First-principles data

HSE06 predicts that Cu₃VSe₄ (Fmm2) has a calculated band gap E_g of 1.41 eV.
r2SCAN gives KTl₇U₂O₁₀ (Cm) a calculated band gap E_g of 1.95 eV.
r2SCAN gives Ca₃Sn(CN₂)₄ (R3m) a calculated band gap E_g of 2.68 eV.
HSE06 gives Tl₈Al₄Si₂Te₃Se₁₁ (P1) a calculated band gap E_g of 1.23 eV.
HSE06 predicts that Na₂Sr₇O₈ (R-3m) has a calculated band gap E_g of 4.91 eV.
LDA gives Sc₂Hf₆N₇ (Fm-3m) a calculated band gap E_g of 0.00 eV.
r²SCAN+U gives MoO₂ (I4₁/amd) a calculated band gap E_g of 0.00 eV.
HSE06 gives NaLiSiB₃ (R-3m) a calculated band gap E_g of 2.01 eV.
r2SCAN gives SrLaV₂O₆ (Fm-3m) a calculated band gap E_g of 0.00 eV.
HSE06 predicts that Be₃Hf₂O₇ (P-42₁m) has a calculated band gap E_g of 5.60 eV.
HSE06 gives LiAl₂SbTe₂ (Cmc2₁) a calculated band gap E_g of 2.16 eV.
HSE06 predicts that Be₂Au₄O₅(OH)₃F₃ (P2₁/m) has a calculated band gap E_g of 3.03 eV.
HSE06 predicts that CaMgSe₂ (R-3m) has a calculated band gap E_g of 3.35 eV.
HSE06 gives BaSiBO4F (P21/c) a calculated band gap E_g of 7.18 eV.
HSE06 predicts that Cu3AsS4 (Pmn21) has a calculated band gap E_g of 0.94 eV. In experiments on Cu3AsS4 (Pmn21), the band gap is 1.24 eV.
HSE06 with spin-orbit coupling gives Bi₄MgS₇ (Cm) a calculated band gap E_g of 0.79 eV.
HSE06 gives Mg₅Zn₂As₂Te₄ (P-3m1) a calculated band gap E_g of 1.29 eV.
an optimally tuned hybrid with spin-orbit coupling gives HfSiO4 (I41/amd) a calculated band gap E_g of 8.51 eV. As measured, HfSiO4 (amorphous) has a band gap of 6.0 eV.
HSE06 gives K₂Li₂BaNiAs₂S₂ (Pmma) a calculated band gap E_g of 1.50 eV.
HSE06 gives Be₂AlCN (P6₃/mmc) a calculated band gap E_g of 2.99 eV.
G0W0 with spin-orbit coupling gives Ca₂TiGeO₆ (P2₁/c) a calculated band gap E_g of 5.35 eV.
HSE06 with spin-orbit coupling predicts that Na₃Bi(BO₃)₂ (P2₁/c) has a calculated band gap E_g of 4.42 eV.
HSE06 gives AgBe₂AlO₄ (R-3m) a calculated band gap E_g of 3.48 eV.
r2SCAN gives Hf₈O₁₃Se₃ (P1) a calculated band gap E_g of 2.79 eV.